formula & space group & theory & remark & enthalpy of formation [eV/atom] & experimental value \\
\hline
RbKF₂ & R3̄m & HSE06 & - & -2.8 & - \\
Hf₂RuCu & Fm3̄m & r²SCAN+rVV10 & - & -0.4 & - \\
YAuSTe & R3̄m & r2SCAN & - & -1.3 & - \\
Ru₂Ti₃Al & Amm2 & PBEsol & doubtful: it relaxed to a cell whose proportions differ from the given one's by over 8% & -0.5 & - \\
InGa₂PAs₂ & I4̄m2 & vdW-DF3-opt1 & doubtful: it includes the strain energy of another functional's geometry & -0.3 & - \\
Ta₅Pt & Cmmm & RPA@r²SCAN & doubtful: it includes the strain energy of another functional's geometry & -0.2 & - \\
cuprous oxide (Cu₂O) & P4₃2₁2 & HSE06 & doubtful: it includes the strain energy of another functional's geometry & -0.3 & Cu2O (Pn-3m): formation enthalpy -170 kJ/mol (298 K, NIST-JANAF thermochemical tables) \\
Ga₂InSbTe₆ & Cm & LDA & - & -0.2 & - \\
ZrAgZn & P6̄m2 & SevenNet-0 (machine-learned potential) & - & -0.2 & - \\
YTi₂N₃ & I4/mmm & HSE06 & - & -1.6 & - \\
ScRhPd2 & P4/mmm & r2SCAN & - & -0.7 & - \\
InGa₄P₂As₃ & R3m & PET-OMat-S (machine-learned potential) & - & -0.3 & - \\
BaPtAlSn₂ & Imm2 & r²SCAN+SOC & doubtful: it includes the strain energy of another functional's geometry & -0.7 & - \\
Sr₄SnTe₅ & R3̄m & MACE-MPA-0 (machine-learned potential) & - & -1.5 & - \\
Ni2PtB3 & C2/m & r²SCAN+rVV10 & - & -0.1 & - \\
Cd2Zn4SOTe4 & C2 & SevenNet-0+D3(BJ) (machine-learned potential) & - & -0.5 & - \\
TaNb & Fd-3m & RPA@r²SCAN & - & 0.0 & - \\
Zn₄SeTe₃ & R3m & LDA & doubtful: it includes the strain energy of another functional's geometry & -0.4 & - \\
A-type Y2O3 & P-3m1 & GAM & - & -3.1 & Y2O3 (Ia-3): formation enthalpy -1906 kJ/mol (298 K) \\
Y₂VPt₃ & R3̄m & PET-OMat-S (machine-learned potential) & - & -0.9 & - \\
SrSn₃O₄ & P6̄2c & HSE06 & - & -1.7 & - \\
silver niobate (AgNbO₃) & P4mm & RPA@r²SCAN & - & -2.0 & - \\
Fe₆GaGe & P4/mmm & PBEsol & - & -0.1 & - \\
Sc2HfIr2 & P-3m1 & HSE06 & - & -1.0 & - \\